DFT results

formula; symmetry; case; functional; remark; result; expt.
cubic ordered CdTe₀.₂₅Se₀.₇₅; P4̄3m, no. 215; -; BLYP+D3(BJ)+SOC; -; ΔE_mix vs. F4̄3m CdTe and F4̄3m CdSe 9.023 meV/atom; -
rhombohedral ordered HgS₀.₅Te₀.₅; R3m, no. 160; Bi_Te center, 1 in every 7 substituted; DFT (LDA); -; DOS within ~0.4 eV of EF 0.180 states/eV per atom; -
tetragonal ScCu₃; I4/mmm, no. 139; -; DFT-PBE; -; formation energy -0.18 eV/atom; -
LiPd; P-6m2; (11-20) surface, 9.6 Å film; PET-OMat-S (machine-learned potential); -; surface energy σ 1.08 J/m²; -
CdAs2O6; P-31m; (11-20) surface, 9.8 Å film; AM05; -; ionization energy 7.45 eV; -
orthorhombic ordered AlSeCl₀.₅Br₀.₅; Pmm2, no. 25; Sb_Se center (site 1 of 2), doped with 12.5% antimony, biaxially strained by -1.2% in the ordered crystal's own (001) plane; DFT (LDA); -; "calculated widest gap in the density of states around EF 0.559 eV; calculated highest occupied to lowest unoccupied eigenvalue gap 0.000 eV"; -
trigonal Ga₂BSbAs₂; P3m1, no. 156; (112̄0) slab, slab thickness = 9.7 Å; r²SCAN+D3(BJ)-ATM; -; electron affinity (EA) 4.16 eV; -
trigonal In₂AlAs₂Sb; P3m1, no. 156; -; PET-OMAD-S (machine-learned potential); -; formation energy -0.18 eV/atom; -
tetragonal copper(II) oxide; P4₂/mmc, no. 131; (101) slab, slab thickness = 10.2 Å; PBE+U; -; DOS within ~0.2 eV of EF 0.514 states/eV per atom; -
trigonal HfTa₂C₃; P3̄m1, no. 164; (101̄0) slab, slab thickness = 5.5 Å; PET-OMat-S (machine-learned potential); -; surface energy σ 3.42 J/m²; -
wurtzite cadmium selenide; P6₃mc, no. 186; (101̄0) slab, slab thickness = 7.5 Å; HSE06@PBE; -; ionization energy 6.22 eV; CdSe (P63mc): ionisation energy 6.62 eV (photoemission)
NiAs-type CrSb; P63/mmc; (11-20) surface, 3.9 Å film; DFT-PBEsol; -; "average distance from each atom to its closest neighbor 2.664 Å; distance between the top and bottom atomic planes of the slab 2.915 Å; shortest interatomic distance 2.664 Å"; -
Ge2N2O; Imm2; (110) surface, 11.8 Å film; HSE06@PBE; -; ionization energy 7.72 eV; -
rhombohedral PdPtF₆; R3̄, no. 148; (112̄0) slab, slab thickness = 10.5 Å; DFT-PBEsol; -; electron affinity (EA) 7.87 eV; -
AgCuIn4; I422; (100) surface, 13.7 Å film; PBE+D3(BJ); doubtful: it includes the strain energy of another functional's geometry; surface energy σ 0.90 J/m²; -
La2GaAlO6; C2/m; neutral Al-on-Ga antisite, 40-atom cell; DFT (LDA); -; "avg. 1NN radial relaxation around the defect (+ outward, − inward) -0.047 Å; max. displacement of host atoms 0.058 Å"; -
Hf2PtNiSn2; R3m; -; PET-OMat-S (machine-learned potential); without LO-TO splitting; maximum zone-center phonon frequency (no LO-TO splitting) 218 1/cm; -
SrPbZrHfO6; I-4; -; optB88-vdW; doubtful; electron band mass 0.49 mₑ; -
beta-silicon nitride; -; (0001) slab, slab thickness = 5.9 Å; DFT-PBE; -; electron affinity (EA) 3.91 eV; Si3N4 (amorphous): electron affinity 2 eV
orthorhombic Pb₃SSe₂; Immm, no. 71; (001) slab, slab thickness = 6.5 Å; DFT-PBE; -; surface energy σ 0.49 J/m²; -
trigonal Al₄N₃P; P3m1, no. 156; V_Al⁰ center (site 4 of 4), 32-site supercell; DFT-PBEsol; -; "avg. 1NN radial relaxation around the defect (+ outward, − inward) 0.185 Å; max. displacement of host atoms 0.550 Å"; -
monoclinic ordered Ge₀.₃₇₅Sn₀.₂₅Si₀.₃₇₅; Cm, no. 8; -; DFT-PBE; -; formation energy 0.16 eV/atom; -
hexagonal ordered In₀.₅Ga₀.₅Se; P6₃mc, no. 186; two-dimensional structure, 1L; optB88-vdW; doubtful; mh* (harmonic average over directions) 3.111 mₑ; -
tetragonal CsKAgBiI₂Br₄; I4̄m2, no. 119; -; WC; doubtful: it includes the strain energy of another functional's geometry; ΔE_mix vs. F4̄3m CsKAgBiBr₆ and F4̄3m CsKAgBiI₆ 4.566 meV/atom; -
CuAg3I4; P-43m; -; GFN1-xTB (tight binding); -; mean atomic volume 34.3 Å3/atom; -
CrI₂Cl; -; two-dimensional structure; hybrid DFT (HSE06); -; electron affinity (EA) 4.82 eV; -
tetragonal Tc₂Al; I4/mmm, no. 139; Hᵢ⁰ center, Al-rich environment, 27 atoms per supercell; DFT (r2SCAN); doubtful: it includes the strain energy of another functional's geometry; formation energy E_f 0.75 eV; -
Sn2S3Te; Imm2; (010) surface, 8.0 Å film; DFT-PBE; -; electron affinity (EA) 5.20 eV; -
trigonal NiCuAl; P3m1, no. 156; Pt_Ni center, 1 in every 9 substituted; r²SCAN+rVV10; doubtful: it includes the strain energy of another functional's geometry; energy of substitution -0.89 eV; -
orthorhombic FeNi₂Zn; Pmmm, no. 47; (110) slab, slab thickness = 8.1 Å; DFT-PBEsol; -; WF 4.95 eV; -
tetragonal Hf₂Au; I4/mmm, no. 139; (110) slab, slab thickness = 11.3 Å; DFT (r2SCAN); -; calculated energy gap 0.00 eV; -
monoclinic Cu₃Al; P2₁/m, no. 11; -; PET-OMAD-S (machine-learned potential); -; mean atomic volume 12.2 Å3/atom; -